{"formula": "tin oxide SnO2", "sg": "P6222, hexagonal", "case": "at 4 gigapascals", "experimental value": "SnO2 (P42/mnm) at ambient pressure: volume 11.92 Å³/atom (diffraction)", "xc": "PET-OMAD-S (machine-learned potential)", "average volume per atom [Å³/atom]": 20.2}
{"formula": "NaLiNi4O6", "sg": "P-3m1", "xc": "PBE", "average volume per atom [Å³/atom]": 9.3}
{"formula": "intermetallic RhCd2", "sg": "P4/mmm, tetragonal", "case": "(001) plane strained biaxially by +1.6%", "xc": "MACE-MPA-0 (machine-learned potential)", "remark": "without LO-TO splitting", "highest phonon wavenumber at q = 0 (without LO–TO splitting) [cm^-1]": 183}
{"formula": "cesium potassium bromide CsKBr2", "sg": "P-3m1, trigonal", "xc": "PET-OMat-S (machine-learned potential)", "lowest optical-branch frequency at the BZ center (negative for an imaginary mode) [cm^-1]": 47.48}
{"formula": "strontium zirconium hafnium oxide Sr2ZrHfO6", "sg": "Fm-3m, cubic", "xc": "PBEsol", "electron effective mass [m₀]": 0.48}
{"formula": "AlPS4", "sg": "I222, orthorhombic", "xc": "r2SCAN+D3(BJ)", "lowest optical-branch frequency at the BZ center (negative for an imaginary mode) [cm^-1]": 75.03}
{"formula": "nickel germanide Ni2Ge", "sg": "P63/mmc, hexagonal", "case": "at 5 gigapascals", "experimental value": "Ni2Ge (NiAs type, P63/mmc) at ambient pressure: a = 3.96 Å", "xc": "r2SCAN", "a [angstrom]": 3.953, "c [angstrom]": 4.985, "crystal density [g/cc]": 9.358, "avg. NN distance r_NN [angstrom]": 2.352, "minimum distance from Ni to its nearest neighbors [angstrom]": 2.282, "longest center-to-vertex distance in the Ni coordination polyhedron [angstrom]": 2.600}
{"formula": "V4HCl", "sg": "P-1, triclinic", "xc": "revPBE", "DOS near E_F (about ±0.2 eV) [states/eV per atom]": 0.763}
{"formula": "AuAlHf2O6", "sg": "Pmm2", "case": "at 5 GPa", "xc": "HSE06@PBE", "calculated E_gap [eV]": 1.86}
{"formula": "lanthanum iron aluminum oxide La2FeAlO6", "sg": "R-3, rhombohedral", "case": "(0001) plane strained biaxially by -1%", "xc": "PBEsol", "maximum local spin moment [Bohr magnetons]": 0.874}
{"formula": "magnesium zinc tin oxide MgZnSn4O10", "sg": "Amm2, orthorhombic", "case": "+2% biaxial strain parallel to (001), zero out-of-plane strain", "xc": "r2SCAN", "calculated E_gap [eV]": 1.82}
{"formula": "ZrW2", "sg": "Fd-3m", "case": "+2.4% uniaxial strain along [111], other dimensions held", "xc": "PBEsol", "DOS near E_F (about ±0.2 eV) [states/eV per atom]": 0.461, "strain energy per atom [meV atom⁻¹]": 10.81, "uniaxial stress σ (positive in tension) [GPa]": 8.119}
{"formula": "ZrSnTe4", "sg": "P3m1", "xc": "PBE", "DOS near E_F (about ±0.2 eV) [states/eV per atom]": 0.406}
{"formula": "indium aluminum nitride In3AlN4", "sg": "P3m1, trigonal", "xc": "PET-OMAD-S (machine-learned potential)", "incompressibility [GPa]": 143}
{"formula": "PbGeSe3", "sg": "Cm, monoclinic", "xc": "r2SCAN", "remark": "doubtful: it includes the strain energy of another functional's geometry", "formation enthalpy [eV/atom]": -0.24}
{"formula": "cubic Sc2O3", "sg": "Ia-3, cubic", "experimental value": "volume 11.89 Å³/atom (296 K, diffraction)", "xc": "MACE-MPA-0 (machine-learned potential)", "average volume per atom [Å³/atom]": 12.2}
{"formula": "Ba2ZrNbO6", "sg": "Fm-3m", "xc": "PBE", "average volume per atom [Å³/atom]": 14.5}
{"formula": "intermetallic Ti2Ni", "sg": "Fd-3m, cubic", "case": "under uniaxial strain of -2.4% in the [001] direction", "experimental value": "unstrained Ti2Ni (Fd-3m): volume 15.11 Å³/atom (diffraction)", "xc": "PBEsol", "average volume per atom [Å³/atom]": 14.3}
{"formula": "MnCoPdNi", "sg": "Pmm2", "xc": "LDA", "DOS near E_F (about ±0.2 eV) [states/eV per atom]": 1.579, "average electron speed at the Fermi level [10⁵ m/s]": 1.689, "spin polarization near E_F [%]": 2.78, "maximum local spin moment [Bohr magnetons]": 2.611}
{"formula": "MnI2O7", "sg": "Cmcm, orthorhombic", "xc": "PBE+U", "magnetization M [μ_B/atom]": 0.30}
{"formula": "gallium aluminum nitride Ga2AlN3", "sg": "P63mc, hexagonal", "experimental value": "Ga2AlN3 (alloy, P63mc): band gap 4.09 eV (film, photoluminescence peak)", "xc": "PBE0@PBE", "calculated E_gap [eV]": 4.49}
{"formula": "NiSbS3", "sg": "C2/m", "xc": "rev-vdW-DF2", "DOS near E_F (about ±0.2 eV) [states/eV per atom]": 0.463}
{"formula": "Hf2ZrSiO8", "sg": "Amm2, orthorhombic", "xc": "PBEsol", "hole eff. mass (directional harmonic avg.) [m₀]": 2.835}
{"formula": "SrAl2TiO6", "sg": "Imm2", "xc": "MACE-MPA-0 (machine-learned potential)", "average volume per atom [Å³/atom]": 10.4}